Simulation summary

1. tetragonal Co₆W [I4/mmm]: r²SCAN (remark: doubtful) density of states within about 0.2 eV of the Fermi level 0.704 states/eV per atom
2. monoclinic Cu₂Ni₇ [C2/m]: WC density of states within about 0.2 eV of the Fermi level 1.510 states/eV per atom, spin polarisation near the Fermi level -72.65 %, largest spin moment on one atom 0.535 μB
3. cubic IrV₃N [Pm3̄m]: GGA-PBEsol density of states within about 0.2 eV of the Fermi level 0.781 states/eV per atom, shear modulus (Hill average) 134.4 GPa, Young's modulus (Hill average) 349.1 GPa, elastic constant C11 518.6 GPa, elastic constant C12 173.1 GPa, elastic constant C44 113.6 GPa
4. tetragonal PtRhCaSi₂ [I4̄m2]: GGA-PBEsol density of states within about 0.2 eV of the Fermi level 0.452 states/eV per atom
5. orthorhombic CoRh₂Nb [Ama2]: AM05 density of states within about 0.2 eV of the Fermi level 0.778 states/eV per atom
6. monoclinic Ni₂Mo₅ [C2/m]: HSE density of states within about 0.2 eV of the Fermi level 0.535 states/eV per atom
7. BaCa2Ag2Ga2 [R-3m]: vdW-DF (remark: doubtful: it relaxed to a cell whose proportions differ from the given one's by over 8%) density of states within about 0.2 eV of the Fermi level 0.940 states/eV per atom
8. Sc5Ag4In [P4/mmm], +2.25% biaxial strain in the (001) plane, other dimensions held: TPSS density of states within about 0.2 eV of the Fermi level 0.910 states/eV per atom
9. tetragonal AlTa [P4/mmm], lattice fixed to that of TaRu: LDA density of states within about 0.2 eV of the Fermi level 0.704 states/eV per atom, mean Fermi velocity 5.106 10⁵ m/s
10. tetragonal PtPd₂V₃ [P4/mmm], +0.8% uniaxial deformation along [110]: LDA density of states within about 0.2 eV of the Fermi level 0.889 states/eV per atom
11. cubic Bi₂SnHg [Fm3̄m], 4.5 GPa: r²SCAN (remark: doubtful) density of states within about 0.2 eV of the Fermi level 0.615 states/eV per atom, mean Fermi velocity 8.991 10⁵ m/s
12. monoclinic NiSe₂ [C2/m], +3.6% biaxial (001) strain at constant perpendicular cell length: r²SCAN density of states within about 0.2 eV of the Fermi level 0.551 states/eV per atom, energy relative to the unstrained cell 28.78 meV/atom, mean in-plane stress, positive in tension 6.487 GPa
13. tetragonal AgZrHf [I4mm]: WC density of states within about 0.2 eV of the Fermi level 0.520 states/eV per atom, mean Fermi velocity 4.300 10⁵ m/s
14. rhombohedral Er₂SbSe [R3̄m]: HSE density of states within about 0.2 eV of the Fermi level 0.353 states/eV per atom, spin polarisation near the Fermi level -6.81 %, largest spin moment on one atom 3.015 μB
15. L10 PtCo, (001) in-plane biaxial strain of -0.75%: OFR2 density of states within about 0.2 eV of the Fermi level 0.878 states/eV per atom, mean Fermi velocity 4.257 10⁵ m/s, spin polarisation near the Fermi level -57.94 %, largest spin moment on one atom 1.898 μB, mean in-plane stress, positive in tension -3.235 GPa [experimental value: PtCo (P4/mmm): ordered moment = 1.7 μB (for Co, on a powder)]
16. tetragonal Ni₂Ce₃B₂N₃ [I4/mmm], (001) in-plane biaxial strain of +0.5%: GGA-PBEsol density of states within about 0.2 eV of the Fermi level 1.101 states/eV per atom, energy relative to the unstrained cell 0.779 meV/atom, mean in-plane stress, positive in tension 1.721 GPa
17. orthorhombic CoRu₅Nb₂ [Pmmm]: SG4 density of states within about 0.2 eV of the Fermi level 1.122 states/eV per atom
18. cubic InCoFeTi [F4̄3m]: GGA-PBEsol density of states within about 0.2 eV of the Fermi level 0.313 states/eV per atom, mean Fermi velocity 2.143 10⁵ m/s
19. SnTiS2Se2 [P-1], on the lattice of SnSiS2Se2: rev-vdW-DF2 density of states within about 0.2 eV of the Fermi level 0.329 states/eV per atom
20. trigonal In₄N₂PAs [P3m1]: HSE density of states within about 0.2 eV of the Fermi level 0.064 states/eV per atom
21. monoclinic ordered Mo₀.₅W₀.₅Pt₂ [C2/m], (100) in-plane biaxial strain of +0.8%: GGA-PBEsol density of states within about 0.2 eV of the Fermi level 0.573 states/eV per atom, energy relative to the unstrained cell 3.714 meV/atom, mean in-plane stress, positive in tension 4.894 GPa
22. tetragonal PdSc₂Sb₃ [P4̄m2], +1.5% biaxial (001) strain at constant perpendicular cell length: HSE density of states within about 0.2 eV of the Fermi level 0.439 states/eV per atom
23. hexagonal Ni₅Ir [P6̄2m]: rVV10+SOC density of states within about 0.2 eV of the Fermi level 1.647 states/eV per atom, largest spin moment on one atom 0.639 μB, largest orbital moment on one atom, in size 0.061 μB
24. orthorhombic AuV₅C₂ [Immm]: GGA-PBEsol density of states within about 0.2 eV of the Fermi level 0.731 states/eV per atom